Calculated properties

IrB (iridium monoboride), slab cut parallel to the (11-20) plane, t ≈ 14 Å, outermost Ir atoms replaced with Ni / PBEsol / mean distance to the closest neighbouring atom: 2.119 Å / thickness between the outermost atoms: 11.59 Å / nearest-neighbor distance between a substituted site and the rest of the film: 1.964 Å
PtS6Sn2, neutral V_{Sn} defect in a sheet, periodic cell with 27 atoms / GAM / E_vac − E_CBM: 4.6 eV
In2SSc2 in R-3m, rhombohedral / EV93 / calculated band gap E_g: 0.0 eV
Ag2ZnSnS4 (AZTS) in I-42m, tetragonal / MACE-MPA-0+D3(BJ) (machine-learned potential) / volume per atom: 23 Å^3/atom
Cd4Hg3Te7 in P1, neutral Hg vacancy (site 3 of 3), 28-atom cell, from the pure elements / PBEsol / energy of formation: 1.7 eV
As2O3 (arsenious oxide), Si_{As} defect (site 2 of 2) in a sheet, substituted fraction x = 1/8 / r2SCAN+D3(BJ) / ΔE_sub: -1.6 eV
TlHF2 in I4/mcm, (100) surface, 11.7 Å film / HSE06 / VBM depth below vacuum: 7.8 eV
CoCu4 in R-3m / PET-OMat-S (machine-learned potential) / volume per atom: 12 Å^3/atom
Sr2SnO4 in Cmce, Ti substituting for Sn, 1 in 4 / r2SCAN+rVV10 / ΔE_sub: -4.8 eV
Y3Rh2AuIn3 in P31m, neutral Au-on-Rh antisite, 27-atom cell, from the pure elements / PET-OMAD-S (machine-learned potential) / energy of formation: -0.3 eV
AsSe3Tl in P2_1, monoclinic / HSE06 / conduction-band effective mass: 0.26 mₑ
MgCd3Zn2S6, (10-10) film, about 12 Å thick ({11-20} on the underlying hexagonal axes), with O for the outermost S / TM / calculated band gap E_g: 2.0 eV
NiSi2Zr in Cmcm, orthorhombic / HISS / DOS within ~0.2 eV of E_F: 0.157 states/eV per atom
ordered NbWGe1.5Si2.5 in Pmm2, orthorhombic, neutral V_{Nb} defect (next to 2 Ge and 8 Si), periodic cell with 24 atoms / r²SCAN / DOS within ~0.4 eV of E_F: 0.283 states/eV per atom
PdScZn4 in F-43m, cubic, neutral H_{i} defect, periodic cell with 24 atoms / r2SCAN+SOC / DOS within ~0.4 eV of E_F: 0.528 states/eV per atom
Cu2IrNiSc4 in R-3m, rhombohedral / HSE06 / DOS within ~0.4 eV of E_F: 0.521 states/eV per atom
Bi3Ca2In2 in C2/m, monoclinic, (110) surface plane, film 8.7 angstroms in thickness / r2SCAN+D3(BJ)+SOC / calculated band gap E_g: 0.0 eV
Ru2GeSn in P4/mmm, (110) surface, 4.4 Å film / HSE06 / calculated band gap E_g: 0.0 eV
GeSi5VW2 in I4mm, tetragonal, (110) surface plane, film 4.5 angstroms in thickness / PBEsol / DOS within ~0.2 eV of E_F: 0.695 states/eV per atom
MoS5Se3W2Zr in Pm, monoclinic / rev-vdW-DF2 / DOS within ~0.4 eV of E_F: 0.314 states/eV per atom / alloy formation enthalpy from the Pmm2 parent compounds ZrW2MoS8 and ZrW2MoSe8: 6.853 meV atom⁻¹
ordered Cd0.25Zn0.75Se0.625S0.125Te0.25 in Cm, monoclinic / r²SCAN / conduction-band effective mass: 0.12 mₑ
HfO4V in P2_1/c, monoclinic, (001) surface plane, film 4.9 angstroms in thickness / r²SCAN / largest local magnetic moment (spin contribution): 0.739 μB
LaPd2RhSn3Y2 in Amm2, orthorhombic / r²SCAN / DOS within ~0.2 eV of E_F: 0.461 states/eV per atom
Cd3Mg3Se4Te2 in P1, triclinic, neutral V_{Te} defect (next to 2 Cd and 2 Mg), 24-site supercell, all Δμ = 0 relative to the elemental phases / vdW-DF2 (remark: doubtful: it includes the strain energy of another functional's geometry) / energy of formation: 1.9 eV
AgF6Na2Tl in R3, rhombohedral, neutral Tl_{Na} defect (site 2 of 2), periodic cell with 30 atoms / DD-RSH-CAM / calculated occupied-unoccupied gap: 5.232 eV
ordered AlAs0.2Sb0.8 in Imm2, orthorhombic, (100) surface plane, film 4.3 angstroms in thickness / MS-PBEl (remark: doubtful: it includes the strain energy of another functional's geometry) / surface energy per unit area: 0.5 J m-2
orthorhombic ruthenium diboride / r²SCAN / lattice parameter a: 2.867 Å / b-axis length: 4.643 Å / cell length c: 4.039 Å [measured: a = 4.645, b = 2.865, c = 4.046 Å (orthorhombic layered, puckered boron honeycomb, powder x-ray diffraction, on the paper's own axes)]
LiO6Si2Ti in C2/c, monoclinic, (001) surface plane, film 5.0 angstroms in thickness / PBEsol / calculated band gap E_g: 0.8 eV
As3GeLa6S2 in P-1, triclinic, Al_{As} defect (site 2 of 2), substituted fraction x = 1/9 / PBEsol / DOS within ~0.4 eV of E_F: 0.402 states/eV per atom
tolovkite (IrSSb) / PBEsol / volume per atom: 18 Å^3/atom [measured: IrSSb (Pca21): volume 18.23 Å³/atom (diffraction)]
Sc5RuAu4 in P4/mmm, (101) surface, 12.9 Å film / HSE06 (remark: doubtful) / DOS within ~0.2 eV of E_F: 0.550 states/eV per atom
HfZr2S3Se3 in R3, sheet, 1 layer / r2SCAN+D3(BJ) / calculated band gap E_g: 1.1 eV